Al<sub>4</sub>Co<sub>2</sub>Mn [#166]
functional: PBEsol
density of states within about 0.2 eV of the Fermi level: 0.428 states/eV per atom
spin polarisation near the Fermi level: -16.85 %
largest spin moment on one atom: 2.658 μB
magnetocrystalline anisotropy (positive for an easy axis): 0.002 meV/atom
magnetocrystalline anisotropy per volume (positive for an easy axis): 0.029 MJ/m³
orbital moment of the most magnetic element: 0.023 μB

SnZnSeTe [#38]
functional: LDA (VWN)
density of states within about 0.2 eV of the Fermi level: 0.421 states/eV per atom
mean Fermi velocity: 6.447 10⁵ m/s

TaPdNi2 [P4/mmm]
functional: PBEsol+SOC
density of states within about 0.2 eV of the Fermi level: 1.256 states/eV per atom

GaNi<sub>6</sub>Mn [#123]
functional: rMS-RPBEl
density of states within about 0.2 eV of the Fermi level: 0.588 states/eV per atom
spin polarisation near the Fermi level: -20.32 %
largest spin moment on one atom: 3.411 μB

Mo<sub>3</sub>Nb<sub>2</sub>N<sub>5</sub> [#187]
functional: PBEsol
density of states within about 0.2 eV of the Fermi level: 0.411 states/eV per atom

MoTi<sub>2</sub>Ge<sub>6</sub> [#21]
functional: r2SCAN
density of states within about 0.2 eV of the Fermi level: 0.311 states/eV per atom

Rh2NiAl4 [R-3m], -3% biaxial strain in the (0001) plane
functional: HSE06
density of states within about 0.2 eV of the Fermi level: 0.193 states/eV per atom
energy relative to the unstrained cell: 27.41 meV/atom
mean in-plane stress, positive in tension: -10.45 GPa

PbPd [#63]
functional: LAK
density of states within about 0.2 eV of the Fermi level: 0.603 states/eV per atom
mean Fermi velocity: 7.331 10⁵ m/s

B19 AuTi [#51], at 10 gigapascals
functional: r2SCAN
density of states within about 0.2 eV of the Fermi level: 0.599 states/eV per atom
mean Fermi velocity: 4.100 10⁵ m/s
spin polarisation near the Fermi level: 34.84 %
largest spin moment on one atom: 0.853 μB
expt.: AuTi (Pmma): ordered moment = 0.15 μB (for Ti, at 2 K, by neutron diffraction, on a polycrystal)

SnIn<sub>3</sub>Pd<sub>2</sub>Cu<sub>2</sub> [#25]
functional: r2SCAN
density of states within about 0.2 eV of the Fermi level: 0.345 states/eV per atom

Y4Zn2Al [R-3m], on the lattice of Ca4Zn2Al
functional: HSE06
density of states within about 0.2 eV of the Fermi level: 0.841 states/eV per atom

ScRuZn5 [P4/mmm], +1.2% biaxial strain in the (001) plane
functional: HSE06
density of states within about 0.2 eV of the Fermi level: 0.520 states/eV per atom
energy relative to the unstrained cell: 1.366 meV/atom
mean in-plane stress, positive in tension: 1.041 GPa

ZrFeSi [P4/nmm], on the lattice of LuFeSi
functional: PBEsol
density of states within about 0.2 eV of the Fermi level: 0.488 states/eV per atom
shear modulus (Hill average): 74.07 GPa
Young's modulus (Hill average): 180.3 GPa
elastic constant C11: 210.8 GPa
elastic constant C12: 61.62 GPa
elastic constant C13: 56.86 GPa

UMn2Ge2 [I4/mmm]
functional: HSE06
density of states within about 0.2 eV of the Fermi level: 0.317 states/eV per atom
spin polarisation near the Fermi level: -5.59 %
largest spin moment on one atom: 4.090 μB

hexagonal tantalum diboride
functional: MS1
density of states within about 0.2 eV of the Fermi level: 0.322 states/eV per atom
mean Fermi velocity: 9.195 10⁵ m/s

RhPt<sub>2</sub>Fe [#119]
functional: v2-sregTM
density of states within about 0.2 eV of the Fermi level: 1.159 states/eV per atom
mean Fermi velocity: 2.743 10⁵ m/s
spin polarisation near the Fermi level: 4.34 %
largest spin moment on one atom: 3.102 μB

NiZr<sub>2</sub>Si<sub>2</sub> [#71]
functional: PBEsol
density of states within about 0.2 eV of the Fermi level: 0.690 states/eV per atom

CrCo2Ge [Fm-3m]
functional: PBEsol
density of states within about 0.2 eV of the Fermi level: 0.615 states/eV per atom
mean Fermi velocity: 1.916 10⁵ m/s
spin polarisation near the Fermi level: 98.10 %
largest spin moment on one atom: 2.091 μB

Mn<sub>5</sub>Te<sub>4</sub> [#87]
functional: PBEsol
density of states within about 0.2 eV of the Fermi level: 0.658 states/eV per atom
spin polarisation near the Fermi level: 61.44 %
largest spin moment on one atom: 2.091 μB

yttrium hexaboride [#221], +2% biaxial strain parallel to (110), zero out-of-plane strain
functional: HSE06
density of states within about 0.2 eV of the Fermi level: 0.109 states/eV per atom

InCu<sub>6</sub>Pt [#187]
functional: HSE06
remark: doubtful: the k-mesh, or the interpolation on it, may be too coarse
density of states within about 0.2 eV of the Fermi level: 0.223 states/eV per atom

Ni<sub>2</sub>PdZrSi<sub>4</sub> [#6]
functional: r2SCAN
density of states within about 0.2 eV of the Fermi level: 0.384 states/eV per atom

Pd<sub>3</sub>BaGe [#74]
functional: PBEsol
density of states within about 0.2 eV of the Fermi level: 0.442 states/eV per atom
shear modulus (Hill average): 29.24 GPa
Young's modulus (Hill average): 78.97 GPa
Poisson's ratio (Hill average): 0.350
longitudinal speed of sound in a polycrystal: 3.911 km/s
transverse speed of sound in a polycrystal: 1.877 km/s

HfTi<sub>2</sub>SrO<sub>6</sub> [#187], using the SrAl<sub>2</sub>HfO<sub>6</sub> cell parameters
functional: rMS-RPBEl
density of states within about 0.2 eV of the Fermi level: 0.725 states/eV per atom
spin polarisation near the Fermi level: 87.71 %
largest spin moment on one atom: 0.862 μB

PdAu [R-3m]
functional: r2SCAN
density of states within about 0.2 eV of the Fermi level: 0.625 states/eV per atom
mean Fermi velocity: 5.195 10⁵ m/s

germanium selenide [#194], ε<sub>biax</sub> = +2.4% in the (10-10) plane
functional: LDA
density of states within about 0.2 eV of the Fermi level: 0.252 states/eV per atom
mean Fermi velocity: 5.583 10⁵ m/s
energy relative to the unstrained cell: 8.788 meV/atom
mean in-plane stress, positive in tension: 2.732 GPa

Sn<sub>3</sub>S<sub>2</sub>Te<sub>4</sub> [#156]
functional: r2SCAN+rVV10
density of states within about 0.2 eV of the Fermi level: 0.219 states/eV per atom

hexagonal ZrO [P-62m], at 15 GPa
functional: r2SCAN
density of states within about 0.2 eV of the Fermi level: 0.024 states/eV per atom

Al<sub>3</sub>Ir [#194]
functional: HSE03
density of states within about 0.2 eV of the Fermi level: 0.188 states/eV per atom

inverse perovskite InSc<sub>3</sub>N, +0.5% strain applied along the [001] axis
functional: mBEEF
density of states within about 0.2 eV of the Fermi level: 0.498 states/eV per atom
energy relative to the unstrained cell: 0.196 meV/atom
uniaxial stress, positive in tension: 0.979 GPa

β-molybdenum digermanide [#139], ε<sub>biax</sub> = +1.2% in the (100) plane
functional: HSE06
density of states within about 0.2 eV of the Fermi level: 0.081 states/eV per atom

Zn<sub>4</sub>FeMn [#71], [100]–[001] shear strain: +1.12%
functional: r2SCAN
density of states within about 0.2 eV of the Fermi level: 0.351 states/eV per atom
spin polarisation near the Fermi level: -38.63 %
largest spin moment on one atom: 3.818 μB
energy relative to the unstrained cell: 0.306 meV/atom
shear stress: 0.634 GPa